First-principles data

chalcopyrite ZnSiP2 (No. 122)
functional: HSE06@PBE
theoretical band-gap energy: 2.05 eV
experiment: band gap 2.07 eV (experimental pseudodirect gap quoted from Landolt-Börnstein)

trigonal MgHgSe2 (No. 156), (11-20) surface, 4.3 Å thin film
functional: PBE+D3
theoretical band-gap energy: 2.20 eV